DFT results

crystal & symmetry & case & functional & remark & result & expt. \\
\hline
RuNi3Co2 & P3m1 & - & PET-OMat-S (machine-learned potential) & - & volume per atom 11.5 Å^3/atom & - \\
Y2HfTaZn12 & P-6m2 & - & DFT-LDA & - & calculated E_gap 0.00 eV & - \\
Mn2FePtPd2 & P4mm & +3% uniaxial strain along [110], other dimensions held & r2SCAN meta-GGA & not the ground state & mean nearest-neighbor separation 2.673 angstrom; shortest center-to-vertex distance in the Fe coordination polyhedron 2.633 angstrom; maximum first-shell Fe–neighbour separation r_max 2.911 angstrom & - \\
Rb2CdGeTe4 & I-42m & - & DFT (PBEsol) & - & formation enthalpy -0.57 eV/atom & - \\
CAl4Br6O & R3m & on the lattice of CAl4Cl6O & r2SCAN+D3(BJ) & - & reciprocal of the direction-averaged inverse hole effective mass 1.153 m_0 & - \\
Cd2SnS3 & C2/m & C2/m order & DFT-LDA & doubtful: it includes the strain energy of another functional's geometry & energy difference ΔE with respect to the Immm ordered configuration -10.31 meV/atom & - \\
Nb2O5 & Pmma & - & DFT (PBEsol) & - & volume per atom 12.4 Å^3/atom & Nb2O5 (C2/c): volume 11.91 Å³/atom (diffraction) \\
BeAs2 & C2/c & at 16 GPa & DFT (PBEsol) & - & calculated smallest direct gap 0.209 eV & - \\
K2In & P6/mmm & - & r2SCAN meta-GGA & - & theoretical density 2.693 g/cc; cell parameter a 6.250 angstrom; c-axis length 3.518 angstrom; average distance from the In site to its 14 nearest neighbors 3.943 angstrom & - \\
Ba3Zn2Sn4 & C2/m & +2% biaxial strain in the (001) plane, other dimensions held & r2SCAN meta-GGA & - & mean nearest-neighbor separation 2.997 angstrom; shortest center-to-vertex distance in the Sn coordination polyhedron 2.674 angstrom; maximum first-shell Sn–neighbour separation r_max 2.951 angstrom & - \\
ordered CdS0.25Te0.75 & P-43m & on the lattice of Hg4STe3 & r2SCAN+D3(BJ) & - & calculated smallest direct gap 1.014 eV & - \\
Mn4FePtPd4 & P4mm & - & DFT (PBEsol) & not the ground state & formation enthalpy -0.05 eV/atom & - \\
Sc2Nb2Fe2SiGe3 & Cm & +0.75% biaxial strain in the (100) plane & DFT (PBEsol) & - & calculated E_gap 0.00 eV & - \\
CaAsO3 & R-3 & - & HSE06+BSE & - & optical reflectance for 589 nm light 21.40 %; real refractive index (589 nm) 2.721 & - \\
MnCo3Pt2Ni2 & P-4m2 & - & PET-OMat-S (machine-learned potential) & - & formation enthalpy -0.12 eV/atom & - \\
wurtzite CuH & - & +2.4% biaxial strain in the (0001) plane & DFT (PBEsol) & - & reciprocal of the direction-averaged inverse hole effective mass 0.431 m_0; E_strain 3.611 meV/atom; direction-averaged in-plane stress σip (positive for tension) 3.161 GPa & - \\
Mg2Mo4NiRh5 & I4/mmm & -1% biaxial strain in the (001) plane & r2SCAN meta-GGA & - & volume per atom 14.3 Å^3/atom & - \\
Ti2TaAlIr4Co8 & Fmm2 & - & DFT (PBEsol) & - & volume per atom 12.2 Å^3/atom & - \\
Co3Ga & Pm-3m & +1% biaxial strain in the (001) plane & DFT (PBEsol) & - & orbital contribution to the magnetic moment of the most magnetic element 0.085 μB; E_strain 0.643 meV/atom; direction-averaged in-plane stress σip (positive for tension) 0.830 GPa & - \\
LT-TiPtGe & - & +1.5% uniaxial strain along [110], other dimensions held & rSCAN & - & calculated smallest direct gap 1.869 eV & - \\
Ca2Fe2N3 & C2/m & -0.8% uniaxial strain along [010] & DFT (PBEsol) & - & volume per atom 12.0 Å^3/atom & - \\
TaPt3 & Pm-3m & +1% biaxial strain in the (110) plane & r2SCAN meta-GGA & - & calculated E_gap 0.00 eV & - \\
Cs2AuBi & Cmcm & - & PBEsol+D3(BJ) & - & calculated smallest direct gap 0.732 eV & - \\
Sc4RuIr & I422 & at 4 GPa & DFT-LDA & - & DOS near EF (about ±0.2 eV) 0.995 states/eV per atom & - \\